- Nb8B3C in C2/m, No. 12: PBEsol volume 14.3 Å³ per atom
- Be3Zn3SiGe5As12 in C2, No. 5: PET-MAD-S 1.6 (machine-learned potential) volume 21.1 Å³ per atom
- anatase-type ZrO2 in I4_1/amd, No. 141: PBEsol volume 14.2 Å³ per atom [experiment: ZrO2 (P21/c): volume 11.72 Å³/atom (diffraction)]
- MgAl2Se4 in I-42m, No. 121: PBEsol volume 24.7 Å³ per atom
- Zn4SSeTe2 in Amm2: PBEsol volume 24.2 Å³ per atom
- La2PtPdAs2 in P-6m2, No. 187: PBEsol volume 21.8 Å³ per atom
- Sr4Ir2CdIn3 in Cm, No. 8: MACE-MPA-0 (machine-learned potential) volume 29.4 Å³ per atom
- Al2Ga2N2PSb in Amm2, No. 38: r2SCAN volume 16.6 Å³ per atom
- ordered Cs1.5Rb0.25K0.25AuP in Cm, No. 8: PET-MAD-S 1.6 (machine-learned potential) volume 33.9 Å³ per atom
- MnFePd2PtNi3 in Pmmm: PET-OMat-S (machine-learned potential) volume 13.1 Å³ per atom
- Ti2Pt in I4/mmm, No. 139: EAM (force field) volume 16.9 Å³ per atom
- Mg2CdY3PtCu2 in Amm2, No. 38: r2SCAN volume 21.4 Å³ per atom
- Pd3AuBi2Sb6 in R-3, No. 148: PET-OMat-S (machine-learned potential) volume 24.9 Å³ per atom
- Pt4Cu in I4/m, No. 87: r2SCAN+SOC volume 14.6 Å³ per atom
- Ti2Cr in I4/mmm: PET-OMat-S (machine-learned potential) volume 15.2 Å³ per atom
- Ti3PdNi3P4 in Pm: SevenNet-l3i5 (machine-learned potential) volume 13.7 Å³ per atom
- FeRu2B3 in R32, No. 155: r2SCAN volume 9.4 Å³ per atom
- Mg6Ir2Rh in P-3m1, No. 164: PBEsol volume 16.2 Å³ per atom
- ordered Hf2.5Zr0.5Ir2Cu in C2/m, No. 12: SevenNet-0 (machine-learned potential) (remark: doubtful: it relaxed to a cell whose proportions differ from the given one's by over 8%) volume 17.7 Å³ per atom
- ordered Ba0.5Sr0.5GeN2 in I-4, No. 82: MACE-MPA-0 (machine-learned potential) volume 15.4 Å³ per atom
- Ba2O in P4/nmm: PET-MAD-S 1.6 (machine-learned potential) volume 41.6 Å³ per atom
- BaPb3O4 in Pm, No. 6: SevenNet-l3i5+D3(BJ) (machine-learned potential) volume 19.8 Å³ per atom
- Hf5MnRh4 in P4/mmm, No. 123: MACE-MPA-0 (machine-learned potential) volume 17.1 Å³ per atom
- TiCo in Cmcm, No. 63: PBEsol volume 12.8 Å³ per atom
- MgSc2Ge2 in P4/mbm, No. 127: PBEsol volume 18.9 Å³ per atom
- BeAg2SiTe2Se2 in C2: r2SCAN volume 25.1 Å³ per atom
- TmNi2P2 in I4/mmm, No. 139: MACE-MPA-0 (machine-learned potential) volume 13.8 Å³ per atom
- K2NaCdF6 in I4/m, No. 87: PBEsol volume 15.8 Å³ per atom
- YRh2As2 in P4/nmm, No. 129: r2SCAN volume 17.6 Å³ per atom
- Mn4Fe2Pd2CoNi3 in I4mm, No. 107: PBEsol volume 12.3 Å³ per atom
- Bi3AsS3 in P2_1/m, No. 11: r2SCAN volume 28.1 Å³ per atom
- Mg4Pd3Au in R-3m: r2SCAN volume 16.1 Å³ per atom